Task: estimate the r2SCAN meta-GGA result for TiTc2Ge (space group Fm-3m).
Answer: volume per atom 14.3 A^3/atom

Q: What does r2SCAN+rVV10 give for Fe2Ga2S5 (space group P-3m1)?
A: The volume per atom is 18.9 A^3/atom.

Q: What does r2SCAN+D4 give for L-SbOF (space group Pnma)?
A: The volume per atom is 16.1 A^3/atom.
In the lab, it shows a volume of 16.62 Å³/atom (diffraction).

Task: estimate the DFT (PBEsol) result for BaMg3In2 (space group P6/mmm).
Answer: volume per atom 27.9 A^3/atom

Task: estimate the r2SCAN+D4 result for HTeO2F (space group P2_12_12_1).
Answer: volume per atom 12.6 A^3/atom

Q: What does HSE06+D3 give for mercury(II) bromide iodide (HgIBr) (space group Cmc2_1)?
A: The volume per atom is 34.7 A^3/atom.

Task: estimate the r2SCAN+rVV10 result for calcium tetrafluoroborate (Ca(BF4)2) (space group I4/m).
Answer: volume per atom 13.8 A^3/atom
In experiments on Ca(BF4)2 (Pbca), the volume is 12.56 Å³/atom (diffraction).

Task: estimate the r2SCAN+rVV10 result for Cs2SrHgBr6 (space group I4/m).
Answer: volume per atom 36.9 A^3/atom

Task: estimate the r2SCAN meta-GGA result for zinc orthoborate (Zn3(BO3)2) (space group Pnnm).
Answer: volume per atom 9.5 A^3/atom
In the lab, Zn3(BO3)2 (Cc) shows a volume of 11.16 Å³/atom (diffraction).

Q: What does r2SCAN+rVV10 give for Sr2AgPI2 (space group P-3m1)?
A: The volume per atom is 32.9 A^3/atom.

Task: estimate the r2SCAN meta-GGA result for Li3BaCu2Si2 (space group R-3m).
Answer: volume per atom 19.0 A^3/atom

Q: What does r2SCAN meta-GGA give for Ti2CuH2 (space group I4/mmm)?
A: The volume per atom is 10.0 A^3/atom.

Q: What does r2SCAN+rVV10 give for BiGaSe3 (space group C2/m)?
A: The volume per atom is 27.7 A^3/atom.

Q: What does r2SCAN+rVV10 give for CaGaSi (space group P-6m2)?
A: The volume per atom is 21.3 A^3/atom.

Q: What does r2SCAN meta-GGA give for Ca2Ga2As2S (space group P-3m1)?
A: The volume per atom is 22.9 A^3/atom.

Task: estimate the r2SCAN meta-GGA result for K5Sb2I (space group I4/mcm).
Answer: volume per atom 42.0 A^3/atom